DFT results

We ran r2SCAN+U on Fe11O12 (P-1) and found that its computed band-gap energy is 1.35 eV.

We ran DFT-HSE06 on a random alloy of MgSi0.625Ge0.375P2 (I-42d) and found that its computed band-gap energy is 2.02 eV.

We ran DFT-HSE06 on a random alloy of Ni2Si0.125Ge0.875O4 (Fd-3m) and found that its computed band-gap energy is 4.02 eV.

When a random alloy of Ni0.5Mn0.5O (Fm-3m) is calculated with DFT-HSE06, the computed band-gap energy is 3.02 eV.

When a random alloy of Mg0.5Mn0.5Se (F-43m) is calculated with DFT-HSE06, the computed band-gap energy is 3.28 eV.

As measured, undoped Ag1.5Cu1.5PS4 (alloy, Pmn21) has a band gap of 2.37 eV (diffuse reflectance). We ran DFT-HSE06 on a random alloy of Ag1.5Cu1.5PS4 (Pmn21) and found that its computed band-gap energy is 2.33 eV.